Computed values

Calculations on IrNi5Au2 [Immm] with DFT (PBEsol) yield an a-axis length of 5.322 Å, a lattice constant b of 5.310 Å, a c lattice constant of 7.110 Å, a calculated density of 14.54 g/cm^3, an average distance from each atom to its closest neighbor of 2.587 Å and an average distance d_avg from Au to the 12 nearest atoms of 2.611 Å.

Calculations on a substitutional sulfur atom (site 1 of 3) in open-framework Si (Si24) (1 in 60) with r2SCAN meta-GGA yield an a-axis length of 3.853 Å, a lattice constant b of 10.71 Å, a c lattice constant of 12.63 Å, a mean dopant-site bond length (CN = 4) of 2.454 Å and a lattice volume change on a per-atom basis of 0.059 %.

With r2SCAN meta-GGA, we obtain for a cadmium dopant on a mercury site in Ag2HgGeSe2Te2 [C2] (1 in 4) an a-axis length of 13.68 Å, a lattice constant b of 6.150 Å, a c lattice constant of 6.130 Å, a mean dopant-site bond length (CN = 4) of 2.789 Å and a lattice volume change on a per-atom basis of -0.023 %.

With r2SCAN meta-GGA, we obtain for a hafnium dopant on a calcium site (6-fold site) in Ca4IrO6 [R-3c] (1 in 16) an a-axis length of 9.335 Å, a c lattice constant of 11.16 Å, a mean dopant-site bond length (CN = 6) of 2.108 Å and a lattice volume change on a per-atom basis of -0.542 %.

Calculations on a silicon dopant on a boron site (site 5 of 7) in B7N4P3 [Imm2] (7.14% Si) with r2SCAN meta-GGA yield an a-axis length of 2.873 Å, a lattice constant b of 2.869 Å, a c lattice constant of 28.97 Å, a mean dopant-site bond length (CN = 4) of 2.077 Å and a lattice volume change on a per-atom basis of 4.008 %.

With r2SCAN meta-GGA, we obtain for a lithium dopant on a zinc site in ZnMn3O7 [R-3] (1 in 4) (remark: not the ground state) an a-axis length of 7.511 Å, a c lattice constant of 14.30 Å, a mean dopant-site bond length (CN = 4) of 1.964 Å and a lattice volume change on a per-atom basis of -0.428 %.

With r2SCAN meta-GGA, we obtain for Mg substituting for Ag in Au6AgSn5 [Pm] (1 in 4) an a-axis length of 4.212 Å, a lattice constant b of 5.660 Å, a c lattice constant of 11.45 Å, a mean dopant-site bond length (CN = 6) of 2.806 Å and a lattice volume change on a per-atom basis of 0.124 %.

With r2SCAN meta-GGA, we obtain for a tin dopant on an antimony site (site 4 of 7) in In5Al3PSb7 [Pm] (1 in 14) an a-axis length of 7.717 Å, a lattice constant b of 4.461 Å, a c lattice constant of 14.92 Å, a mean dopant-site bond length (CN = 4) of 2.711 Å and a lattice volume change on a per-atom basis of -0.020 %.

With r2SCAN meta-GGA, we obtain for V2MoFe [Fm-3m] an a-axis length of 5.903 Å.

With r2SCAN meta-GGA, we obtain for a vanadium dopant on a magnesium site in chalcopyrite MgSiAs2 [I-42d] (1 in 10) an a-axis length of 5.910 Å, a c lattice constant of 10.67 Å, a mean dopant-site bond length (CN = 4) of 2.536 Å and a lattice volume change on a per-atom basis of -0.391 %.

With DFT (PBEsol), we obtain for Er substituting for Ti in B2 TiRu [Pm-3m] (1 in 16) an a-axis length of 3.063 Å, a mean dopant-site bond length (CN = 8) of 2.727 Å and a lattice volume change on a per-atom basis of 1.601 %.

Calculations on GaAl3As2Sb2 [Pm] with r2SCAN meta-GGA yield an a-axis length of 5.896 Å, a lattice constant b of 4.187 Å, a c lattice constant of 8.392 Å, a calculated density of 4.360 g/cm^3, an average distance from each atom to its closest neighbor of 2.508 Å and a conventional unit-cell parameter β of 90.05 °.

With r2SCAN meta-GGA, we obtain for a germanium dopant on an aluminum site (5-fold site) in CaZn2Al2 [Cmme] (1 in 12) an a-axis length of 5.888 Å, a lattice constant b of 5.900 Å, a c lattice constant of 11.03 Å, a mean dopant-site bond length (CN = 5) of 2.539 Å and a lattice volume change on a per-atom basis of -0.386 %.

With r2SCAN meta-GGA, we obtain for an iodine dopant on a tellurium site in a sheet of GeTiTe3 (1 in 24) (remark: doubtful: the cells may be in different spin or electronic states, so their differences needn't come from the stated change) an a-axis length of 6.940 Å and a relative change in area per atom of -0.502 %.

Calculations on InGaTe3 [C2] with HSE06 hybrid DFT yield an a-axis length of 13.70 Å, a lattice constant b of 6.262 Å, a c lattice constant of 8.607 Å, a calculated density of 5.375 g/cm^3, an average distance from each atom to its closest neighbor of 2.639 Å and a conventional unit-cell parameter β of 108.3 °.

With r2SCAN meta-GGA, we obtain for WPO5 [C2/c] an a-axis length of 7.127 Å, a lattice constant b of 7.841 Å and a c lattice constant of 7.274 Å.

With DFT (PBEsol), we obtain for Cs2NaErF6 [I4/mmm] (remark: not the ground state) an a-axis length of 6.361 Å and a c lattice constant of 8.988 Å.

Calculations on a bismuth dopant on a tellurium site (site 1 of 3) in ordered MoS1.25Te0.75 [Pm] (1 in 6) with r2SCAN+D3(BJ) yield an a-axis length of 5.691 Å, a lattice constant b of 3.273 Å, a c lattice constant of 13.52 Å, a mean dopant-site bond length (CN = 3) of 2.868 Å and a lattice volume change on a per-atom basis of 0.240 %.

With DFT (PBEsol), we obtain for a beryllium dopant on an iron site (next to 4 Al and 4 Fe) in Fe3Al [Fm-3m] (1 in 24) an a-axis length of 5.649 Å, a mean dopant-site bond length (CN = 8) of 2.441 Å and a lattice volume change on a per-atom basis of -0.677 %.

Calculations on Au substituting for Rh (next to 5 Pt and 7 Rh) in Rh7Pt5 [C2/m] (1 in 21) with DFT (PBEsol) yield an a-axis length of 11.55 Å, a lattice constant b of 3.838 Å, a c lattice constant of 8.615 Å, a mean dopant-site bond length (CN = 12) of 2.745 Å and a lattice volume change on a per-atom basis of 0.678 %.

Calculations on Zr6Ga2Al [P-62m] with r2SCAN meta-GGA yield an a-axis length of 7.565 Å, a c lattice constant of 3.798 Å, a calculated density of 6.298 g/cm^3, an average distance from each atom to its closest neighbor of 2.854 Å and a shortest interatomic distance of 2.778 Å.

Calculations on a zirconium dopant on a tin site in ordered Sn0.25Ge0.75O2 [P2/m] (1 in 4) with r2SCAN meta-GGA yield an a-axis length of 4.496 Å, a lattice constant b of 2.959 Å, a c lattice constant of 9.045 Å, a mean dopant-site bond length (CN = 6) of 2.060 Å and a lattice volume change on a per-atom basis of 0.523 %.

With r2SCAN meta-GGA, we obtain for a manganese dopant on a copper site in YCuBC [P4/nmm] (1 in 8) an a-axis length of 3.579 Å, a c lattice constant of 7.872 Å, a mean dopant-site bond length (CN = 4) of 2.027 Å and a lattice volume change on a per-atom basis of 0.072 %.

With r2SCAN meta-GGA, we obtain for CoSO4 [Pnma] (remark: not the ground state) an a-axis length of 8.604 Å, a lattice constant b of 6.674 Å and a c lattice constant of 4.742 Å. In the lab, it shows a = 8.624, b = 6.715, c = 4.744 Å (diffraction, on the paper's own axes).

With r2SCAN meta-GGA, we obtain for Mg4La2PdAu [Amm2] an a-axis length of 8.247 Å, a lattice constant b of 4.481 Å and a c lattice constant of 10.51 Å.

Calculations on Ga substituting for Al in Fe2ZnAl [P4/mmm] (1 in 8) with DFT (PBEsol) yield an a-axis length of 3.623 Å, a c lattice constant of 3.687 Å, a mean dopant-site bond length (CN = 12) of 2.578 Å and a lattice volume change on a per-atom basis of 0.065 %.

With r2SCAN meta-GGA, we obtain for As substituting for Si (site 1 of 5) in VCo2NiSi5 [P3m1] (1 in 20) an a-axis length of 3.769 Å, a c lattice constant of 9.464 Å, a mean dopant-site bond length (CN = 10) of 2.579 Å and a lattice volume change on a per-atom basis of 0.807 %.

With DFT (PBEsol), we obtain for a cadmium dopant on a gallium site in In2GaSb3 [C2/m] (1 in 4) an a-axis length of 6.058 Å, a lattice constant b of 5.940 Å, a c lattice constant of 17.49 Å, a mean dopant-site bond length (CN = 8) of 3.095 Å and a lattice volume change on a per-atom basis of 1.571 %.

With r2SCAN meta-GGA, we obtain for a lead dopant on an indium site in In2Ga2PAs3 [Amm2] (1 in 8) an a-axis length of 4.121 Å, a lattice constant b of 8.284 Å, a c lattice constant of 11.82 Å, a mean dopant-site bond length (CN = 4) of 2.739 Å and a lattice volume change on a per-atom basis of 1.545 %.

Calculations on a zinc dopant on a nickel site in δ-Al3Ni2 (1 in 12) with r2SCAN meta-GGA yield an a-axis length of 4.020 Å, a c lattice constant of 4.884 Å, a mean dopant-site bond length (CN = 11) of 2.599 Å and a lattice volume change on a per-atom basis of 1.358 %.

With HSE06 hybrid DFT, we obtain for BaSF [C2/m] an a-axis length of 6.113 Å, a lattice constant b of 6.213 Å, a c lattice constant of 7.449 Å, a calculated density of 4.546 g/cm^3, an average distance from each atom to its closest neighbor of 2.465 Å and a conventional unit-cell parameter β of 103.3 °. As measured, it has a = 6.101 Å (single crystal, 293 K, single-crystal X-ray diffraction, on the paper's own axes).

With HSE06 hybrid DFT, we obtain for a bromine dopant on a fluorine site in LiSrCuF6 [P312] (1 in 18) an a-axis length of 5.218 Å, a c lattice constant of 5.298 Å, a mean dopant-site bond length (CN = 2) of 2.508 Å and a lattice volume change on a per-atom basis of 4.681 %.